{"compound": "PTaO₄", "space_group": "Cmmm, orthorhombic", "system": "uniaxially strained by +1% along [010]", "method": "PET-OMAD-S (machine-learned potential)", "remark": "without LO-TO splitting", "highest phonon wavenumber at q = 0 (without LO–TO splitting) [cm-1]": 756}
{"compound": "RuNiPt2", "space_group": "P4/mmm", "method": "GGA-PBEsol", "remark": "without LO-TO splitting", "highest phonon wavenumber at q = 0 (without LO–TO splitting) [cm-1]": 223}
{"compound": "rock-salt zirconium nitride", "space_group": "Fm3̄m, cubic", "method": "GGA-PBE", "remark": "without LO-TO splitting", "highest phonon wavenumber at q = 0 (without LO–TO splitting) [cm-1]": 481}
{"compound": "ScTiTaO₆", "space_group": "P4₂nm, tetragonal", "system": "with the lattice vectors of AlTiTaO₆", "method": "GGA-PBE", "remark": "without LO-TO splitting", "highest phonon wavenumber at q = 0 (without LO–TO splitting) [cm-1]": 905}
{"compound": "rock-salt ZnO", "space_group": "Fm-3m", "system": "+0.5% biaxial strain in the (001) plane", "method": "LDA", "remark": "without LO-TO splitting", "highest phonon wavenumber at q = 0 (without LO–TO splitting) [cm-1]": 268, "measured": "ZnO (P63mc): highest zone-centre phonon 552 cm⁻¹ (the silent B1 mode, at 10 K, by inelastic neutron scattering, on a single crystal)"}
{"compound": "CdPbP₂", "space_group": "P4̄m2, tetragonal", "system": "at 2 gigapascals", "method": "MACE-MPA-0 (machine-learned potential)", "remark": "without LO-TO splitting", "highest phonon wavenumber at q = 0 (without LO–TO splitting) [cm-1]": 285}
{"compound": "In4Se3S", "space_group": "R3m", "method": "PET-OMat-S+D3(BJ) (machine-learned potential)", "remark": "without LO-TO splitting", "highest phonon wavenumber at q = 0 (without LO–TO splitting) [cm-1]": 257}
{"compound": "γ-GaSe", "space_group": "R3m", "system": "+1.2% biaxial strain in the (0001) plane", "method": "PET-OMAD-S+D3(BJ) (machine-learned potential)", "remark": "without LO-TO splitting", "highest phonon wavenumber at q = 0 (without LO–TO splitting) [cm-1]": 302, "measured": "unstrained GaSe (γ, R3m): highest zone-centre phonon 307.4 cm⁻¹ (single crystal, 298 K, A1 mode, Raman scattering)"}
{"compound": "Pb₂ZrNbO₆", "space_group": "P4mm, tetragonal", "method": "MACE-MPA-0 (machine-learned potential)", "remark": "without LO-TO splitting", "highest phonon wavenumber at q = 0 (without LO–TO splitting) [cm-1]": 635}
{"compound": "CdHgZnTe₃", "space_group": "P3m1, trigonal", "method": "PET-MAD-S 1.6 (machine-learned potential)", "remark": "without LO-TO splitting", "highest phonon wavenumber at q = 0 (without LO–TO splitting) [cm-1]": 177}
{"compound": "zinc metasilicate", "space_group": "Imm2, orthorhombic", "system": "initial space group Imm2", "method": "GGA-PBEsol", "remark": "without LO-TO splitting", "highest phonon wavenumber at q = 0 (without LO–TO splitting) [cm-1]": 877}
{"compound": "2H-tungsten diselenide", "space_group": "P6₃/mmc, hexagonal", "system": "at 3 gigapascals", "method": "optB88-vdW", "remark": "without LO-TO splitting", "highest phonon wavenumber at q = 0 (without LO–TO splitting) [cm-1]": 297, "measured": "WSe2 (P63/mmc) at ambient pressure: highest zone-centre phonon 310 cm⁻¹ (resonant Raman scattering)"}
{"compound": "CuZn₃O₄", "space_group": "Cm, monoclinic", "method": "MACE-MPA-0 (machine-learned potential)", "remark": "without LO-TO splitting", "highest phonon wavenumber at q = 0 (without LO–TO splitting) [cm-1]": 496}
{"compound": "TaNbN2", "space_group": "Imm2", "method": "PET-MAD-S 1.6 (machine-learned potential)", "remark": "without LO-TO splitting", "highest phonon wavenumber at q = 0 (without LO–TO splitting) [cm-1]": 622}
{"compound": "YAgOS", "space_group": "I4̄m2, tetragonal", "method": "GGA-PBE", "remark": "without LO-TO splitting", "highest phonon wavenumber at q = 0 (without LO–TO splitting) [cm-1]": 386}
{"compound": "Ag₃Cu₃Sn₂", "space_group": "Amm2, orthorhombic", "method": "SevenNet-0 (machine-learned potential)", "remark": "without LO-TO splitting", "highest phonon wavenumber at q = 0 (without LO–TO splitting) [cm-1]": 172}
{"compound": "RbSnBr₂I", "space_group": "P4/mmm, tetragonal", "method": "PBE+SOC", "remark": "without LO-TO splitting", "highest phonon wavenumber at q = 0 (without LO–TO splitting) [cm-1]": 53}
{"compound": "MnFe₂Pd₃", "space_group": "Pmmm, orthorhombic", "method": "MACE-MPA-0 (machine-learned potential)", "remark": "without LO-TO splitting", "highest phonon wavenumber at q = 0 (without LO–TO splitting) [cm-1]": 207}
{"compound": "cubic ReO3", "space_group": "Pm-3m", "method": "PET-OMAD-S (machine-learned potential)", "remark": "without LO-TO splitting", "highest phonon wavenumber at q = 0 (without LO–TO splitting) [cm-1]": 710}
{"compound": "Ba₃ZnP₂S", "space_group": "P4/mmm, tetragonal", "system": "at 1.5 gigapascals", "method": "GGA-PBE", "remark": "without LO-TO splitting", "highest phonon wavenumber at q = 0 (without LO–TO splitting) [cm-1]": 417}
{"compound": "Hg₂SSe", "space_group": "P3m1, trigonal", "system": "biaxial ε∥ = -2.25%, (0001) plane", "method": "GGA-PBE", "remark": "without LO-TO splitting", "highest phonon wavenumber at q = 0 (without LO–TO splitting) [cm-1]": 237}
{"compound": "PbTaO₃Se", "space_group": "Amm2, orthorhombic", "method": "MACE-MPA-0 (machine-learned potential)", "remark": "without LO-TO splitting", "highest phonon wavenumber at q = 0 (without LO–TO splitting) [cm-1]": 742}
{"compound": "InGaAsSb", "space_group": "R3m, rhombohedral", "method": "GGA-PBE", "remark": "without LO-TO splitting", "highest phonon wavenumber at q = 0 (without LO–TO splitting) [cm-1]": 229}
{"compound": "Sm-type lithium", "method": "BLYP", "remark": "without LO-TO splitting", "highest phonon wavenumber at q = 0 (without LO–TO splitting) [cm-1]": 278}
{"compound": "yttrium chromite", "space_group": "R3c, rhombohedral", "method": "SevenNet-0 (machine-learned potential)", "remark": "without LO-TO splitting", "highest phonon wavenumber at q = 0 (without LO–TO splitting) [cm-1]": 655}
{"compound": "SrMgI4", "space_group": "R-3m", "method": "PET-MAD-S 1.6 (machine-learned potential)", "remark": "without LO-TO splitting", "highest phonon wavenumber at q = 0 (without LO–TO splitting) [cm-1]": 272}
{"compound": "NbMo₃", "space_group": "Pm3̄m, cubic", "method": "TPSS", "remark": "without LO-TO splitting", "highest phonon wavenumber at q = 0 (without LO–TO splitting) [cm-1]": 260}
{"compound": "potassium diiodoargentate", "space_group": "P3̄m1, trigonal", "method": "LDA", "remark": "without LO-TO splitting", "highest phonon wavenumber at q = 0 (without LO–TO splitting) [cm-1]": 148}
{"compound": "Co₃Cd₄", "space_group": "C2/m, monoclinic", "method": "PET-OMat-S (machine-learned potential)", "remark": "without LO-TO splitting", "highest phonon wavenumber at q = 0 (without LO–TO splitting) [cm-1]": 226}
{"compound": "diamond (carbon)", "system": "biaxial ε∥ = -1.5%, (111) plane", "method": "GGA-PBE", "remark": "without LO-TO splitting", "highest phonon wavenumber at q = 0 (without LO–TO splitting) [cm-1]": 1342, "measured": "unstrained C (diamond, Fd-3m): highest zone-centre phonon 1332 cm⁻¹ (single crystal, T2g, Raman)"}
{"compound": "Tl₃SbO₃", "space_group": "R3m, rhombohedral", "method": "GGA-PBEsol", "remark": "without LO-TO splitting", "highest phonon wavenumber at q = 0 (without LO–TO splitting) [cm-1]": 572}
{"compound": "FeMg₃S₈", "space_group": "R3̄, rhombohedral", "method": "PET-OMat-S (machine-learned potential)", "remark": "without LO-TO splitting", "highest phonon wavenumber at q = 0 (without LO–TO splitting) [cm-1]": 488}